{"formula": "NiSi", "sg": "Pmmn, #59", "case": "lattice fixed to that of NiAl", "xc": "r²SCAN", "minimum optical phonon frequency ω_min at the Γ point (imaginary modes negative) [1/cm]": 138.0, "electron-phonon mass enhancement parameter λ": 0.188, "electronic mean free path at T = 300 K [nm]": 13.63}
{"formula": "Cd5MgSe4Te2", "sg": "P3m1, #156", "xc": "r²SCAN", "remark": "without LO-TO splitting", "highest Γ-point phonon frequency [1/cm]": 291}
{"formula": "GePb3S2Se4Sn2", "sg": "Amm2, #38", "xc": "r²SCAN", "mass per unit volume [g/cm3]": 6.671, "mean distance to the closest neighbouring atom [angstrom]": 2.792, "unit cell dimension a [angstrom]": 5.992, "lattice parameter b [angstrom]": 5.991, "unit-cell edge length c [angstrom]": 18.19, "avg. distance from Pb to its 6 NNs [angstrom]": 3.025}
{"formula": "Hf3BN", "sg": "R3m", "xc": "GGA-PBEsol", "minimum optical phonon frequency ω_min at the Γ point (imaginary modes negative) [1/cm]": 86.13, "phonon resistivity ρ_ph perpendicular to c at T = 300 K [μΩ-cm]": 39.98, "phonon resistivity ρ_ph parallel to c at T = 300 K [μΩ-cm]": 45.76, "electron-phonon mass enhancement parameter λ": 0.348, "electronic mean free path at T = 300 K [nm]": 4.551}
{"formula": "Ba2HfS4", "sg": "I4/mmm", "xc": "optPBE-vdW", "ΔH_f [eV per atom]": -2.16}
{"formula": "CdMg2Sn2Te5", "sg": "R3m, #160", "xc": "LDA", "remark": "doubtful: the gap is so narrow that the bands may be inverted", "harmonic average of the effective mass of holes over crystal directions [m0]": 0.721}
{"formula": "AgAl", "sg": "Cmme, #67", "xc": "BEEF-vdW", "remark": "doubtful", "N(E) within ~0.2 eV of E_F [states/eV per atom]": 0.283}
{"formula": "AlAs2B4Sb3", "sg": "Imm2, #44", "case": "+2.25% strain along [001], no Poisson relaxation", "xc": "AM05", "N(E) within ~0.2 eV of E_F [states/eV per atom]": 0.084}
{"formula": "F6LiRu", "sg": "P312, #149", "case": "+1% isotropic strain within the (11-20) plane", "xc": "HSE", "highest spin magnetic moment among all atomic sites [Bohr magnetons]": 1.893, "E_strain [meV/atom]": 0.454, "average in-plane stress (tensile positive) [GPa]": 0.572}
{"formula": "AgCdHfPd", "sg": "F-43m, #216", "xc": "MS-PBEl", "volume per atom [Å³/atom]": 17.8}
{"formula": "BiCa2Sb2", "sg": "Immm, #71", "xc": "MACE-MPA-0 (machine-learned potential)", "remark": "without LO-TO splitting", "highest Γ-point phonon frequency [1/cm]": 154}
{"formula": "AsIn2Sb", "sg": "C2/m, #12", "xc": "HISS", "calculated energy band gap [eV]": 0.00, "experimental value": "InAs0.50Sb0.50 (alloy, zinc blende, F-43m): band gap 0.11 eV (film, 5 K, magneto-infrared transmission)"}